Zr2Ti2Si3GeTe4 (space group Pm) | DFT (PBEsol) | density of states within about 0.4 eV of the Fermi energy: 0.266 states/eV per atom | configurational energy (Fmm2 ordering taken as zero): 4.898 meV/atom
niobium(IV) sulfide (space group P-6m2), same cell size and shape as NbSe2 | r2SCAN+D3(BJ) | density of states within about 0.4 eV of the Fermi energy: 0.724 states/eV per atom
Cu3As2O8 (space group P-1) | BEEF-vdW (remark: not the ground state) | density of states within about 0.4 eV of the Fermi energy: 0.177 states/eV per atom | spin polarisation near the Fermi level: 12.71 % | maximum site-projected spin moment: 0.627 μB
La6Sn3O2 (space group I4/mmm) | r2SCAN meta-GGA | density of states within about 0.4 eV of the Fermi energy: 0.499 states/eV per atom
Ir5Al6 (space group Immm) | DFT-LDA | density of states within about 0.4 eV of the Fermi energy: 0.260 states/eV per atom
Zn6Te5Se (space group C2/m) | DFT (PBEsol) | density of states within about 0.4 eV of the Fermi energy: 0.421 states/eV per atom
Co2AlSi (space group Fm-3m), ISPIN = 1 | OFR2 | density of states within about 0.4 eV of the Fermi energy: 0.771 states/eV per atom | E − E(FM start): 88.04 meV per Co atom
iron(III) phosphide (space group I4/mmm) | rMS-RPBEl | density of states within about 0.4 eV of the Fermi energy: 0.765 states/eV per atom | maximum site-projected spin moment: 2.285 μB [experimental value: FeP (MnP-type orthorhombic, helimagnetic, Pnma): ordered moment = 0.46 μB (for Fe, neutron diffraction)]
Ti3Ru4Ni2Al3 (space group P-3m1), P-3m1 ordering, 67% unlike pairs | DFT (PBEsol) | density of states within about 0.4 eV of the Fermi energy: 0.484 states/eV per atom
HfAs2 (space group Pnma) | LAK | density of states within about 0.4 eV of the Fermi energy: 0.117 states/eV per atom
Hf3Co6B3Si2Ge (space group Fmm2), -1.5% biaxial strain parallel to (001) | r2SCAN meta-GGA | density of states within about 0.4 eV of the Fermi energy: 0.435 states/eV per atom | strain energy per atom: 6.873 meV/atom | mean in-plane stress (negative in compression): -6.429 GPa
Mg2Mo4NiRh5 (space group I4/mmm), +2% biaxial strain parallel to (001) | DFT (PBEsol) | density of states within about 0.4 eV of the Fermi energy: 0.724 states/eV per atom | mean in-plane stress (negative in compression): 6.278 GPa